First-principles data

With r2SCAN, we obtain for Ac3Ir (space group R-3m) a magnetic moment of 0.07 Bohr magnetons per atom. With G₀W₀@r2SCAN, we obtain for chalcopyrite MgSiAs₂ a lowest direct E_g^QP (G0W0 from r2SCAN) of 2.17 eV and an E_g,dir − E_g (G0W0 on r2SCAN) of 0.00 eV. In the lab, MgSiAs2 (I-42d) shows an optical gap of 1.83 eV (at an unstated temperature). Calculations on PbGe2Br3Cl3 (space group P31m) with r2SCAN yield an electronic contribution to the dielectric constant of 4.94. With r2SCAN+rVV10, we obtain for CrTeCl (space group I4₁md) (remark: the magnetic order is undecided) a largest atom-resolved magnetic moment of 3.09 μ_B, a saturation magnetization of 0.47 T and an energy advantage of parallel spin alignment over the best alternative arrangement of 0.0 meV per magnetic atom. With PBEsol, we obtain for Pt₂InSb (space group P-6m2) a bulk resistivity at room temperature of 10.0 μΩ-cm. With r2SCAN+rVV10, we obtain for YCuW₂O₈ (space group P-1) a cell volume per atom of 12.6 Å³ per atom. Measurements on YCuW2O8 (P1) find a volume of 12.59 Å³/atom (diffraction). With r2SCAN, of the electrons alone, at long wavelengths, we obtain for RbSc(SeO₃)₂ (space group P6₃mc) an optical index n of 1.767 and a birefringence of 0.225. Calculations on NaAlF₄ (space group Pnma) with a learned potential, harmonic, on a structure that the potential relaxed and DFT didn't yield a MLIP-predicted lowest ω_opt(Γ) (< 0 if imaginary) of 62 cm⁻¹, a highest zone-centre mode wavenumber from an ML force field neglecting LO/TO splitting of 740 cm⁻¹, a lowest cell-doubling zone-boundary phonon frequency (MLIP, imaginary modes shown as negative) of 29 cm⁻¹, a largest imaginary phonon frequency from a machine-learning potential (given as negative, 0 if none) of 0 cm⁻¹, a maximum phonon frequency (machine-learning potential) of 783 cm⁻¹ and a mean phonon frequency ⟨ω⟩ (MLIP) of 334 cm⁻¹. Calculations on ZrNiSiH (space group P-6m2) with PBEsol yield a ρ(300 K) for 8 nm × 8 nm wire of 35.3 μΩ-cm. Calculations on HfZr₂I₂Br₄ (space group Cm) with r2SCAN yield a conduction-band density of states effective mass of 1.32 mₑ, an electron effective mass in the lightest direction of 0.57 mₑ, a m*_e along the heaviest axis of 1.05 mₑ, a CB to CB+1 separation ΔE at the CBM k-point of 0.15 eV, a hole DOS mass of 1.67 mₑ and an effective hole mass m_h* along the direction of smallest mass of 0.43 mₑ. Calculations on Mg₂PdB₂ (space group P6₃/mmc) with r2SCAN yield a ΔE_f of -0.29 eV per atom. With r2SCAN+rVV10, we obtain for Cs2RbCoCl6 (space group Fm-3m) a ΔE_f of -1.80 eV per atom. Calculations on Nb2VN5 (space group Cmcm) with r2SCAN yield a magnetic moment of 0.00 Bohr magnetons per atom. Calculations on Na2SnO2 (space group P21/c) with r2SCAN+rVV10 yield a cell volume per atom of 16.0 Å³ per atom. Calculations on SrPa2Pt3P3 (space group P-6m2) (wavelength: 633, thickness: 10) with r2SCAN yield a smallest principal value of ħω_p of 1.34 eV, a R at 633 nm of 48 %, a localized surface plasmon resonance quality factor −ε_1/ε_2 at 633 nm of 0.00, a L* value of 71, a color coordinate a* of 6 and a b* of 2. Calculations on Pb₂OF₂ (space group P4₂/mcm) with r2SCAN yield a ΔE_f of -2.03 eV per atom. With r2SCAN, we obtain for zircon-type LuPO₄ (remark: without LO-TO splitting) a highest Γ-point phonon frequency of 1067 cm⁻¹. In experiments on LuPO4 (I41/amd), the highest zone-centre phonon is 1067 cm⁻¹ (295 K, micro-Raman). Calculations on NaAgSc₂S₄ (space group R-3m) with r2SCAN yield a ΔE_f of -1.71 eV per atom. Calculations on NaTmTi₂O₆ (space group Pmn2₁) with r2SCAN yield an electronic contribution to the dielectric constant of 5.52. Calculations on PtIn₂ (space group Fm-3m) with PBEsol yield a bulk resistivity at room temperature of 5.7 μΩ-cm. With r2SCAN+rVV10, we obtain for BaGeAs2 (space group I-42d) a crystallographic density D_x of 5.35 g/cm^3, an energy relative to competing phases of 43 meV/atom and a crystal binding energy relative to isolated atoms of 3.83 eV per atom. With r2SCAN, we obtain for NaDyPb₂ (space group I4/mmm) a ΔE_f of -0.42 eV per atom. With r2SCAN, of the electrons alone, at long wavelengths, we obtain for Hg₂GeTe₄ (space group I-4) a birefringence of 0.078 and an optical index n of 3.640. Calculations on KAgBi₂S₄ (space group C2/m) with HSE06 yield a computed lowest direct bandgap of 1.92 eV. Calculations on MoO₃ (space group P31c) with r2SCAN yield an electronic contribution to the dielectric constant of 4.80, a wavenumber of the lowest optical phonon at the Γ point of 59 cm⁻¹, a highest phonon frequency at Γ with the non-analytical term correction of 1013 cm⁻¹ and a mean polar phonon frequency of 151 cm⁻¹. As measured, MoO3 (Pnma) has an electronic permittivity of 5.7. With r2SCAN, we obtain for LiSr₂Mg₇P₂ (space group P4/nmm) a computed energy gap of 0.00 eV. Calculations on GeSiO₄ (space group P-42₁m) with r2SCAN yield an electron effective mass of 0.39 mₑ. Calculations on HfSiO (space group P4/nmm) with r2SCAN yield a cell volume per atom of 12.9 Å³ per atom. Calculations on Ba₂MgCl₆ (space group Fm-3m) with r2SCAN yield a magnetic moment of 0.00 Bohr magnetons per atom. Calculations on NbP3O10 (space group P21/c) with r2SCAN yield a K of 35 GPa, a modulus of rigidity of 23 GPa and a Young's modulus of elasticity of 57 GPa. With phonons alone in PBEsol, at 300 K, we obtain for Cu₃In₂Al (space group P6/mmm) an electron λ_mfp(300 K) of 14.2 nm. With r2SCAN, we obtain for PbPdTe (space group P213) a magnetic moment of 0.00 Bohr magnetons per atom.